First-principles data

r2SCAN+D3(BJ) run on Mg6ZnS7 [R-3m] finished: electron effective mass = 0.43 m_e
DFT-LDA run on CuCl2 [P-3m1] (remark: doubtful: it includes the strain energy of another functional's geometry) finished: E − E(P4/mmm) = -197.2 meV atom⁻¹
GGA-PBE run on InVO₄ [I4₁/a] finished: calculated band gap Eg = 1.68 eV
DFT-LDA run on In₂GaSb₃ [P3̄m1] finished: density of states N(E) averaged over approximately EF ± 0.2 eV = 0.607 states/eV per atom
r2SCAN meta-GGA run on ZrTaCN [P4/mmm] (remark: without LO-TO splitting) finished: highest phonon wavenumber at q = 0 (without LO–TO splitting) = 595 cm^-1
PET-OMat-S (machine-learned potential) run on AuZn [P6₃/mmc] finished: average volume per atom = 19.2 A^3/atom [measured: AuZn (Pm-3m): volume = 15.58 Å³/atom (diffraction)]
GGA-PBEsol run on TiPt [Pmma], with the lattice vectors of TiAu finished: density of states N(E) averaged over approximately EF ± 0.2 eV = 1.348 states/eV per atom, mean Fermi speed = 2.505 10⁵ m/s
MACE-MPA-0 (machine-learned potential) run on MgCd₅S₃Se₃ [Pm] finished: average volume per atom = 27.7 A^3/atom
mBJ run on Ba₃HfSn₂O₉ [P4/mmm] finished: electron effective mass = 0.33 m_e
PET-MAD-S 1.6 (machine-learned potential) run on B₂NP [P3m1], ε_biax = +1% in the (112̄0) plane finished: average volume per atom = 8.9 A^3/atom
PET-OMAD-S (machine-learned potential) run on VCoSi [Pnma] finished: average volume per atom = 11.7 A^3/atom [measured: volume = 12.23 Å³/atom (293 K, diffraction)]
GGA-PBE run on ordered In₀.₅Ga₀.₅Se₀.₂₅Te₀.₇₅ [Fmm2] (remark: doubtful: it includes the strain energy of another functional's geometry) finished: E_f = -0.30 eV per atom